Simulation summary

Pb₂CoCdO₄ (P4/mmm) by GGA-PBE → electronic DOS in a window of about ±0.2 eV centered on the Fermi energy 0.577 states/eV per atom, near-E_F spin polarization -60.35 %, largest atomic spin magnetic moment 1.756 Bohr magnetons
WMo (Imma) by WC → electronic DOS in a window of about ±0.2 eV centered on the Fermi energy 0.527 states/eV per atom
TiHf₂CN₂ (P3̄m1) by r2SCAN+rVV10 → electronic DOS in a window of about ±0.2 eV centered on the Fermi energy 0.320 states/eV per atom
WMoN₂ (Imm2) by MS2 → electronic DOS in a window of about ±0.2 eV centered on the Fermi energy 0.418 states/eV per atom
B2 AuZn by GGA-PBEsol → electronic DOS in a window of about ±0.2 eV centered on the Fermi energy 0.233 states/eV per atom, mean Fermi velocity ⟨v_F⟩ 15.22 10⁵ m/s, temperature of fusion (T_fus) 829.3 K; vs experimental value: melting point 1031 K
Ti₄WCN₄ (Imm2) by GGA-PBEsol → electronic DOS in a window of about ±0.2 eV centered on the Fermi energy 0.448 states/eV per atom
NiAs-type molybdenum mononitride (P6₃/mmc), +1% biaxial strain parallel to (0001), zero out-of-plane strain by GGA-PBEsol → electronic DOS in a window of about ±0.2 eV centered on the Fermi energy 0.472 states/eV per atom, mean Fermi velocity ⟨v_F⟩ 6.877 10⁵ m/s, strain-induced change in total energy 4.821 meV atom⁻¹, mean in-plane stress (negative in compression) 7.917 GPa
Ga₂AsBi (P4̄m2), at 1.5 GPa by LDA (VWN) → electronic DOS in a window of about ±0.2 eV centered on the Fermi energy 0.417 states/eV per atom, mean Fermi velocity ⟨v_F⟩ 9.753 10⁵ m/s
TiGeS3Se (P3m1), on the lattice of SnGeS3Se by PBE+D3(BJ) → electronic DOS in a window of about ±0.2 eV centered on the Fermi energy 0.123 states/eV per atom
Si₅C₄Ge (Imm2) by GGA-PBEsol → electronic DOS in a window of about ±0.2 eV centered on the Fermi energy 0.092 states/eV per atom
Sn₂SbAuS₅ (P3m1) by GGA-PBEsol → electronic DOS in a window of about ±0.2 eV centered on the Fermi energy 0.506 states/eV per atom
Hf₃Ni₃GeSi₂ (P6̄2m), at 12 GPa by SCAN → electronic DOS in a window of about ±0.2 eV centered on the Fermi energy 0.405 states/eV per atom
RuGe₂ (Fm3̄m) by GGA-PBE → electronic DOS in a window of about ±0.2 eV centered on the Fermi energy 0.806 states/eV per atom, mean Fermi velocity ⟨v_F⟩ 4.579 10⁵ m/s
SiTa (I-4m2) by PW91 → electronic DOS in a window of about ±0.2 eV centered on the Fermi energy 0.538 states/eV per atom
Ta₃TiC₄ (Pmmm), +3% [010] uniaxial strain, lateral dimensions fixed by LDA (remark: doubtful: the k-mesh, or the interpolation on it, may be too coarse) → electronic DOS in a window of about ±0.2 eV centered on the Fermi energy 0.325 states/eV per atom
D022 titanium trialuminide, at 4.5 GPa by GGA-PBEsol → electronic DOS in a window of about ±0.2 eV centered on the Fermi energy 0.418 states/eV per atom, mean Fermi velocity ⟨v_F⟩ 4.711 10⁵ m/s, direction-averaged Drude plasma frequency 4.316 eV, intraband plasma frequency ω_p (E ∥ ab) 4.437 eV, unscreened plasma frequency along c 4.064 eV, orientation-averaged ρλ product 14.11 10⁻¹⁶ Ω m²